DFT results

[r2SCAN] tetragonal VCuSi2 (space group I4/mmm, no. 139): volume per atom = 12.2 Å³/atom
[r2SCAN] orthorhombic LaScHfO5 (space group Pna21, no. 33): computed minimum direct band gap = 3.76 eV
[HSE06] rhombohedral CuTaO3 (space group R-3c, no. 167): computed E_g = 2.11 eV [experiment: band gap 2.23 eV (powder, diffuse reflectance)]
[r2SCAN+U] monoclinic CsFeO2 (space group P21/c, no. 14): maximum local moment m_max = 3.70 μB, saturation magnetization = 0.00 T, energy by which FM order is favored over the best competing order = -311 meV per magnetic atom [experiment: CsFeO2 (Pbca): ordered moment 3.9 μB (for Fe, neutron powder diffraction)]
[HSE06] cubic NaBaTaReO6 (space group F-43m, no. 216): maximum local moment m_max = 1.37 μB, saturation magnetization = 0.00 T, energy by which FM order is favored over the best competing order = -138 meV per magnetic atom
[r2SCAN+rVV10] monoclinic YRu3P4 (space group P21/m, no. 11): volume per atom = 15.2 Å³/atom
[r2SCAN] antifluorite K2O (space group Fm-3m): bulk modulus K = 33 GPa
[r2SCAN+rVV10] rhombohedral Cu2Ta2Se5 (space group R-3m, no. 166): magnetization M = 0.00 Bohr magnetons per atom